First-principles data

formula	space group	case	lab value	theory	remark	result
cubic Cu(311) surface	Fm-3m	12.8 Å thick film	work function = 4.42 eV ((311) face)	GGA-PBE	-	WF 4.25 eV
monoclinic ordered Ta1.5Nb0.5O5	Pm	-	-	LDA	-	formation energy referenced to the Pbam phases of Ta2O5 and Nb2O5 0.536 meV per atom
orthorhombic ordered ZnS0.5Se0.5(010) surface	Pmc21	6.8 Å thick film	-	PET-MAD-S 1.6 (machine-learned potential)	-	E_surf 0.40 J/m2
trigonal Hf2S2TeSe	P3m1	neutral vacant sulfur site (Va_{S}) (site 2 of 4), 36-atom cell, μi = μi(pure element)	-	SevenNet-l3i5 (machine-learned potential)	doubtful: it includes the strain energy of another functional's geometry	formation enthalpy 3.57 eV
orthorhombic Ag2O	Cmme	lead replacing silver (Pb_{Ag}) (site 1 of 2), 1-in-16 doping, with +1.6% equibiaxial strain parallel to (110)	-	GGA-PBEsol	-	substitution energy E_sub -0.39 eV
InGa4As4Sb	R3m	-	-	GGA-PBEsol	-	a-axis lattice constant 4.132 Å; length of lattice vector c 50.65 Å; theoretical density 5.421 g/cm3; mean nearest-neighbour (NN) spacing 2.487 Å; shortest interatomic distance 2.432 Å
tetragonal BaAl4	I4/mmm	silicon replacing aluminum (Si_{Al}) (5-fold site), 1 of 20 replaced	-	WC	doubtful: it includes the strain energy of another functional's geometry	substitution energy E_sub -0.08 eV
monoclinic In6As5Sb	Cm	-	-	GGA-PBEsol	-	V/N 29.0 Å³ per atom
GeTe	-	(100) film, about 12 Å thick	-	LDA	-	a-axis lattice constant 4.131 Å; b-axis length 4.135 Å; mean nearest-neighbour (NN) spacing 2.735 Å; thickness between the outermost atoms 8.879 Å
orthorhombic Cu2NiO4	Imma	-	-	CHGNet 0.3.0 (machine-learned potential)	doubtful: it relaxed to a cell whose proportions differ from the given one's by over 8%	V/N 10.1 Å³ per atom
wurtzite CdTe	-	neutral antisite cadmium on the tellurium sublattice (Cd_{Te}), 36-atom simulation cell	-	GGA-PBE	doubtful	total spin magnetic moment of the cell 0.246 μB; maximum site-projected spin moment 0.017 μB
monoclinic SnGeSe3S	Pm	-	-	r²SCAN+D3(BJ)	doubtful: the gap is so narrow that the bands may be inverted	CBM effective mass 0.28 m_0
hexagonal InS	P63/mmc	-	InS (Pnnm): formation enthalpy = -133.9 kJ/mol (298 K)	PBE+D3(BJ)	-	formation energy from the elements -0.59 eV atom⁻¹
Cd2Zn8TeS5Se4	Pm	-	-	GGA-PBE	doubtful: it includes the strain energy of another functional's geometry	formation energy referenced to the Cm phases of CdZn4S3Se2 and CdZn4Te3Se2 1.814 meV per atom
rhombohedral BiSbI6	R3	2D sheet, number of layers: 1	-	HSE06@PBE	-	theoretical min. direct gap 3.078 eV
monoclinic In2GaSb2As(010) surface	Cm	9.0 Å thick film	-	HSEsol	-	ionization potential 5.09 eV
IrO2	Pa-3	Al substituting for Ir, 12.5% Al	-	r²SCAN	-	a-axis lattice constant 4.851 Å; ⟨dNN⟩ (dopant site, 6-fold coordination) 1.942 Å; ΔV_atom/V_atom -1.836 %
rock-salt SrTe	Fm-3m	neutral Te vacancy, 32-atom cell	-	r²SCAN	-	mean radial displacement of the defect's first coordination shell (positive outward) -0.045 Å; maximum host-atom displacement 0.045 Å
Sn2ScBiSb2Te8	-	2D sheet	-	optB88-vdW	-	formation energy from the elements -0.37 eV atom⁻¹
tetragonal Sc2Hf2Cu3Ag	I4mm	-	-	PET-OMat-S (machine-learned potential)	-	Voigt–Reuss–Hill shear modulus 30.20 GPa; VRH Young's modulus 81.92 GPa; highest Gamma-point phonon wavenumber of the calculated cell 221.0 cm^-1; formation energy referenced to the P4/mmm phases of ScHfCu2 and ScHfAg2 14.69 meV per atom
trigonal SnSi5C6	P3m1	-	-	r²SCAN	-	theoretical widest gap in the density of states around EF 1.019 eV; theoretical gap between the highest occupied and lowest unoccupied levels 1.019 eV
O3-NaCoO2	R-3m	neutral vacant oxygen site (Va_{O}), 28-atom simulation cell	-	r²SCAN	-	theoretical widest gap in the density of states around EF 1.378 eV; theoretical gap between the highest occupied and lowest unoccupied levels 1.378 eV
monoclinic MgZnGe2Te6	Pm	-	-	PET-OMAD-S (machine-learned potential)	doubtful: the cell and its end members may not have kept one structure	formation energy referenced to the Pm phases of MgGeTe3 and ZnGeTe3 1.572 meV per atom
wurtzite MgSe(10-10) surface	-	14.6 Å thick film	-	LDA	-	ionization potential 6.45 eV
hexagonal CoAl(11-20) surface	P-6m2	8.1 Å thick film	-	GGA-PBEsol	-	average DOS within approximately ±0.2 eV of the Fermi level 0.834 states/eV per atom; maximum site-projected spin moment 1.047 μB
rhombohedral ordered PbS0.5Se0.5(11-20) surface	R-3m	8.5 Å thick film	-	LDA	-	ionization potential 4.86 eV
TiRe	-	(010) thin film, roughly 9 Å in thickness, a {110} face of the cubic parent, outermost titanium substituted with aluminum	-	RPBE	-	average DOS within approximately ±0.2 eV of the Fermi level 0.787 states/eV per atom
rhombohedral MgSiP2(10-10) surface	R-3m	4.1 Å thick film	-	PET-OMat-S (machine-learned potential)	-	E_surf 0.71 J/m2
monoclinic NaLiNb4O10	C2/m	-	-	BLYP	doubtful: it includes the strain energy of another functional's geometry	formation energy referenced to the Cmmm phases of NaNb2O5 and LiNb2O5 0.113 meV per atom
HfSnO4	P-421m	neutral Hf vacancy, 48-atom cell	-	GGA-PBE	-	total spin magnetic moment of the cell 3.922 μB; maximum site-projected spin moment 0.447 μB
alpha-quartz SiO2	P3221	-	formation enthalpy = -910.94 kJ/mol (alpha, 298 K)	LAK	doubtful: it includes the strain energy of another functional's geometry	formation energy from the elements -3.07 eV atom⁻¹
Nb2CP MAX phase	-	boron replacing carbon (B_{C}), 1 of 8 replaced	-	GGA-PBEsol	-	substitution energy E_sub -0.19 eV